| Crystal | Space group | System | Theory | Remark | Ionisation energy [eV] | observed |
|---|---|---|---|---|---|---|
| orthorhombic BaSrCdPBi | Cmc21 | (100) slab, 9.2 Å thick film | DFT (PBEsol) | - | 3.39 | - |
| monoclinic VNbO4 | C2/c | (110) slab, 8.8 Å thick film | r2SCAN meta-GGA | - | 4.73 | - |
| InAlS3 | - | nanosheet | DFT-LDA | - | 7.02 | - |
| Pb5Sn2S7 | P-1 | (001) surface, 9.2 Å film | HSE12s | - | 4.95 | - |
| fergusonite yttrium tantalate | C2/c | (110) slab, 14.2 Å thick film | DFT (PBEsol) | - | 5.36 | - |
| alpha-osmium tetraphosphide | P21/c | (010) slab, 9.3 Å thick film | HSE06 hybrid DFT | - | 5.89 | - |
| NaO2Cl | C2/c | (100) surface, 11.6 Å film | HISS | - | 6.85 | - |
| tetragonal lithia (Li2O) | P42/mnm | (101) slab, 10.0 Å thick film | DFT-LDA | - | 4.34 | - |
| monoclinic Hf4ZrS4Se6 | Cm | nanosheet, 2 layers thick | rVV10 | - | 5.87 | - |
| CdGa4Bi4S | R3m | (010) surface, 8.9 Å film | r²SCAN+D4 | - | 4.49 | - |
| InGaSe2 | Imm2 | sheet, 1 layer | DFT-LDA | - | 5.82 | - |
| tetragonal magnesium boron nitride (Mg3BN3) | P4/mmm | (110) slab, 4.4 Å thick film | r2SCAN meta-GGA | - | 4.29 | - |
| CaSnO3 | Cmcm | (110) surface, 12.0 Å film | HSEsol | - | 6.67 | CaSnO3 (Pnma): ionisation energy 8.305 eV (film, 12 nm, in situ UPS) |
| barite-type potassium fluoborate | - | (100) slab, 8.6 Å thick film | HISS | - | 11.01 | - |
| orthorhombic ordered Ga0.6Al0.4P | Imm2 | (100) slab, 3.9 Å thick film | HISS | - | 6.59 | - |
| orthorhombic GaAl2B2N5 | Imm2 | (010) slab, 14.3 Å thick film | DFT-LDA | - | 4.56 | - |
| BaAgInP2 | C2/m | (100) surface, 12.9 Å film | DFT (PBEsol) | - | 3.61 | - |
| rhombohedral InGaAl3P5 | R3m | (11-20) slab, 7.8 Å thick film | r2SCAN meta-GGA | - | 5.81 | - |
| rhombohedral CaLaAsSe | R3m | (11-20) slab, 8.6 Å thick film | optB88-vdW | - | 3.95 | - |
| tetragonal AgZn2AlSe4 | I-42m | (100) slab, 14.4 Å thick film | vdW-DF-cx | - | 5.53 | - |
| Cd5Se3Te2 | I-4m2 | (100) surface, 4.4 Å film | r2SCAN meta-GGA | - | 5.70 | - |
| monoclinic K2HgTe2 | C2/m | (010) slab, 14.1 Å thick film | r2SCAN meta-GGA | - | 4.90 | - |
| orthorhombic strontium orthosilicate (Sr2SiO4) | Fddd | (001) slab, 12.9 Å thick film | HSE06 hybrid DFT | - | 6.79 | - |
| copper(II) molybdate-III | - | (100) slab, 4.6 Å thick film | r2SCAN meta-GGA | not the ground state | 5.55 | - |